Computed values

According to r2SCAN meta-GGA, LaYScAlO6 (R3) has a cell parameter a of 5.530 Å, a length of lattice vector c of 13.34 Å, a density of 5.581 g/cm^3, an average nearest-neighbor distance of 2.010 Å, a shortest O–X distance (X in the first shell) of 1.907 Å and a longest O bond length in the first coordination shell of 2.271 Å. According to vdW-DF, willemite-II Si3N4 (I-43d) has a volume per atom of 10.0 Å³/atom. Experimentally, Si3N4 (P63/m) has a volume of 10.40 Å³/atom (295 K, diffraction). According to r2SCAN+D4, K₅RbS₆ (No. 38) has a volume per atom of 30.8 Å³/atom. At the DFT-LDA level, a sheet of CrTe2 (+1.6% uniaxial strain along a shortest lattice vector) shows a calculated electronic band gap of 0.00 eV. According to DFT (PBEsol), ordered W₀.₆Mo₀.₄ (No. 69) ((001) plane strained biaxially by +2%) has a volume per atom of 15.9 Å³/atom. At the DFT (PBE) level, NbWAl₁₀ (No. 149) ((0001) plane strained biaxially by +1.5%) shows a cell parameter a of 5.031 Å, a length of lattice vector c of 8.905 Å, a density of 4.650 g/cm^3, an average nearest-neighbor distance of 2.772 Å, a shortest Nb–X distance (X in the first shell) of 2.805 Å and a longest Nb bond length in the first coordination shell of 2.904 Å. According to r2SCAN meta-GGA, ordered Cd₀.₅Zn₀.₅O (No. 156) (remark: doubtful: it includes the strain energy of another functional's geometry) has a ΔE relative to P4/mmm of -72.16 meV atom⁻¹. According to PBE+D3(BJ), HfSeTe (No. 156) (at p = 2 GPa) has a DOS at EF of 0.268 states/eV per atom and a mean Fermi velocity ⟨vF⟩ of 4.394 10⁵ m/s.